First-principles data

Calculations on Ir4As4Se3S (space group R3) with HSE06 yield a calculated band gap of 2.2 eV.
With PET-OMAD-S (machine-learned potential), we obtain for B6AsN5 (space group P31m) an isotropic shear modulus μ (Hill approximation) of 259.1 GPa, a Young's modulus E in the Hill approximation of 595.5 GPa, a frequency of the highest optical mode at Γ in the computed cell of 1033 cm-1, an E_mix (ref. BN and BAs, both P63mc) of 416.0 meV atom⁻¹, a ν_VRH of 0.149 and a H_V (empirical estimate) of 39.13 GPa.
In experiments on unstrained Sn (I41/amd), the volume is 27.05 Å³/atom (diffraction). Calculations on white tin (tin) ([001] axis strained uniaxially by -0.5%) with PET-MAD-S 1.6 (machine-learned potential) yield an atomic volume of 27 Å³ per atom.
With r2SCAN+D3(BJ), we obtain for trigonal S3Se3Sn2Zr (space group P3m1) a formation enthalpy of -0.9 eV atom⁻¹.
Calculations on trigonal Al2C4Nb3Ti3 (space group P-3m1) with PBEsol yield a C33 of 329.4 GPa, a C44 of 145.1 GPa, a ν_VRH of 0.199, an isotropic aggregate V_P of 8.171 km/s, an aggregate shear-wave velocity V_S of 5.010 km/s and a Debye temperature from elastic wave velocities of 703.1 K.
In experiments on AgInS2 (I-42d), the band gap is 1.91 eV (chalcopyrite, 300 K, direct, photoconductivity). With HSEsol+SOC, we obtain for chalcopyrite silver indium sulfide a calculated E_g (direct) of 1.403 eV.
With LDA, we obtain for Si3Ge2Sn (space group I-4m2) (+1.2% uniaxial strain along [001]) an atomic volume of 23 Å³ per atom.
Calculations on CdZn4S5 (space group R3m) with LDA yield an average electron effective mass of 0.14 m0.